DFT results

| formula | space group | theory | formation energy per atom [eV atom⁻¹] | experiment |
|---|---|---|---|---|
| ZrCuSiAs-type LaZnAsO | - | r2SCAN | -2.09 | - |
| Nd6Zn5 | Immm | r2SCAN | -0.26 | - |
| silicon(IV) sulfide | P2_1/c | r2SCAN+rVV10 | -0.75 | SiS2 (Ibam): formation enthalpy = -250 kJ/mol (298 K, thermochemical tables) |
| YCuTe2 | P3m1 | r2SCAN+rVV10 | -1.05 | - |
| Rb3ScV2O8 | P-3m1 | r2SCAN | -2.77 | - |
| ZrRu3C | Pm-3m | r2SCAN | -0.37 | - |
| HgBe2Se3 | Cc | HSE06 | -0.68 | - |
| TbCu4Al8 | I4/mmm | r2SCAN | -0.35 | - |
| Cu2InAlS4 | I-4 | r2SCANh | -0.85 | - |
| PbAuO2 | P-1 | r2SCAN | -0.72 | - |
| La4Ir6O19 | I23 | r2SCAN | -1.90 | - |
| Y2TeS2 | Immm | HSE06 | -2.12 | - |
| ScZrSn | P6_3/mmc | r2SCAN | -0.58 | - |
| orthorhombic lanthanum gallium oxide | Pnma | r2SCAN | -2.97 | - |
| Sr3TaSb3O | Pnma | r2SCAN+rVV10 | -1.42 | - |
| ZrPtSn | F-43m | HSEsol | -1.25 | - |